First-principles data

AM05+U run on InNi4Gd (F-43m, #216) finished: mean atomic volume = 14.1 Å³ per atom
HSE06 run on ordered Mg0.25Cd0.75S (P3m1, #156), +3% uniaxial strain along [0001] finished: mean atomic volume = 25.1 Å³ per atom
r²SCAN+rVV10 run on HgCP2 (P21/c) finished: mean atomic volume = 22.6 Å³ per atom
PET-OMat-S (machine-learned potential) run on ZnRh2Ta (I4/mmm, #139) finished: mean atomic volume = 14.9 Å³ per atom
r2SCAN run on AgSbSn2 (P4/mmm, #123) finished: mean atomic volume = 24.5 Å³ per atom
PET-MAD-S 1.6 (machine-learned potential) run on ordered Ti2Mg0.25Cd0.75 (C2/m, #12) finished: mean atomic volume = 18.2 Å³ per atom
PBEsol run on CoNb2Si2 (Immm, #71) finished: mean atomic volume = 13.9 Å³ per atom
PET-MAD-S 1.6 (machine-learned potential) run on Cu6CdSi (P-6m2, #187) finished: mean atomic volume = 12.6 Å³ per atom
r²SCAN+rVV10 run on TaLaSr2O6 (R-3, #148) finished: mean atomic volume = 15.1 Å³ per atom
PET-OMAD-S (machine-learned potential) run on wurtzite GaP (P63mc) finished: mean atomic volume = 20.1 Å³ per atom [measured: GaP (F-43m): volume 20.24 Å³/atom (diffraction)]
HSE12s run on Al3BSb2As2 (Amm2) finished: mean atomic volume = 23.2 Å³ per atom
MACE-MPA-0 (machine-learned potential) run on TaTlCs2Se4 (I-42m, #121) finished: mean atomic volume = 38.0 Å³ per atom